First-principles data

Task: estimate the HSE06 result for Ge substituting for S in chalcopyrite CuInS2 (I-42d) (1 in 16).
Answer: computed largest Eg near the Fermi energy 0.417 eV and computed energy gap between occupied and unoccupied states 0.417 eV
In the lab, undoped CuInS2 (I-42d) shows a band gap of 1.53 eV (bulk).

Task: estimate the HSE06 result for Cs5AuAs2(11-20) (R-3m) (slab thickness = 6.1 Å).
Answer: ⟨dNN⟩ 3.085 Å, vertical distance between the film's topmost and bottommost nuclei 3.983 Å and shortest nearest-neighbor distance 2.498 Å

Q: What does PBEsol give for FeAl (Pm-3m)?
A: The density of states within about 0.4 eV of the Fermi energy is 1.161 states/eV per atom, the DOS spin polarization near EF is -57.93 % and the largest atomic spin magnetic moment is 0.706 μB.
Measurements on it find an ordered moment of 0 μB (for Fe).

Task: estimate the mBEEF result for a sheet of gallium sesquisulfide (Cmc21) (thickness 1 layer).
Answer: valence band maximum below the vacuum level 7.19 eV

Q: What does PBEsol give for TiMnFeAl(110) (F-43m) (slab thickness = 8.2 Å) (remark: doubtful)?
A: The WF is 4.63 eV.

Task: estimate the rev-vdW-DF2 result for a sheet of Au2SbF8 (C2/m) (2 layers) (remark: doubtful).
Answer: cleavage energy Ecl 0.24 J m-2

Q: What does r2SCAN give for ScHf2Zr3N6(010) (C2/m) (slab thickness = 14.4 Å)?
A: The density of states within about 0.2 eV of the Fermi energy is 0.382 states/eV per atom.

Task: estimate the r²SCAN+SOC result for a neutral interstitial hydrogen atom (H_i) in Mg3HfNi4 (P4/mmm) (supercell size: 32 atoms).
Answer: density of states within about 0.4 eV of the Fermi energy 0.551 states/eV per atom

Task: estimate the r2SCAN result for Sr2RuRhSi2 (P-4m2) (remark: doubtful: it relaxed to a cell whose proportions differ from the given one's by over 8%).
Answer: formation enthalpy -0.76 eV/atom

Q: What does r²SCAN+rVV10 give for the (110) surface of TiIr2In (P4/mmm) (8.4 Å film)?
A: The density of states within about 0.2 eV of the Fermi energy is 0.625 states/eV per atom.

Q: What does GAM give for HfMnIr2 (Pmmm)?
A: The density of states within about 0.4 eV of the Fermi energy is 0.367 states/eV per atom and the largest atomic spin magnetic moment is 3.824 μB.

Task: estimate the HSE06 result for a zinc-on-aluminum substitution (Zn_Al) in Zr2VAl3 (R-3m) (1-in-12 replacement).
Answer: substitution energy E_sub 0.55 eV